Crystal; Symmetry; Method; Remark; Formation energy [eV per atom]; lab value
TaAlO4; Cmmm; DFT-PBEsol; -; -2.98; -
Pt3La2Si; Pmm2; DFT-HSE06; -; -1.23; -
La2S2Te; Immm; PET-OMAD-S (machine-learned potential); -; -1.84; -
Ga3IrLa; I4mm; AM05; doubtful: it includes the strain energy of another functional's geometry; -0.65; -
Al6IrAgNi2Pt2; I4mm; DFT-HSE06; -; -0.78; -
AuCu3N; Pm-3m; DFT-PBEsol; -; 0.16; -
HPbSeBr; C2/m; rVV10; -; -0.56; -
RbNa2CuO2; Pnnm; DFT-r2SCAN; -; -1.22; -
AlV6Ge; Pm-3; DFT-PBEsol; -; -0.26; -
Ti3NbTa2C3; P3m1; r2SCAN+D3(BJ)-ATM; -; -0.71; -
WPd2; I4/mmm; DFT-r2SCAN; -; 0.12; -
Au2BrI; P42cm; DFT (LDA); doubtful: it includes the strain energy of another functional's geometry; -0.22; -
ZnAgAu2; P4/mmm; rMS-RPBEl; -; -0.17; -
PbSn2Si5; Cm; DFT-r2SCAN; -; 0.19; -
ZrBaO3; P63/mmc; DFT-HSE06; -; -3.36; ZrBaO3 (cubic perovskite, Pm-3m): formation enthalpy -1780 kJ/mol (powder, 298.15 K, emf third-law analysis combined with binary oxide data)
Sc2Au2CuZnAl2; P-4m2; GAM; -; -0.36; -
LaYAgMg; P4mm; TPSS; doubtful: it includes the strain energy of another functional's geometry; -0.17; -
Al4Pt4VTa3; P-43m; PET-OMat-S (machine-learned potential); -; -0.65; -
Na3In3SeS5; P31m; SOGGA11; -; -0.80; -
SnZnAu2SeTe3; Cm; DFT-HSE06; -; -0.25; -
WCuS4; P2/c; DFT-r2SCAN; -; -0.32; -
GaZnAgSr; R3m; MACE-MPA-0 (machine-learned potential); -; -0.28; -
Al2Ni5Co; I4/mmm; r2SCAN+rVV10; -; -0.36; -
BiIn2SbTe6; Cm; BEEF-vdW; -; -0.21; -
Mg3BeO4; I-42m; MACE-MPA-0 (machine-learned potential); -; -2.72; -
SrZnAsI; R-3m; optB88-vdW; -; -1.22; -
double perovskite TaScBa2O6; Fm-3m; AM05; -; -3.35; -
ScYSe2O6F2; Pm; r2SCAN+D3(BJ)-ATM; doubtful: it includes the strain energy of another functional's geometry; -2.52; -
AlY3Sb4; R3m; LAK; doubtful: it includes the strain energy of another functional's geometry; -0.55; -
GaAuV4; Cmmm; DFT-r2SCAN; -; -0.09; -
Te2As2S; R-3m; rVV10; -; -0.08; -
Nb3Ti3Si4; Amm2; optB86b-vdW; doubtful: it includes the strain energy of another functional's geometry; -0.75; -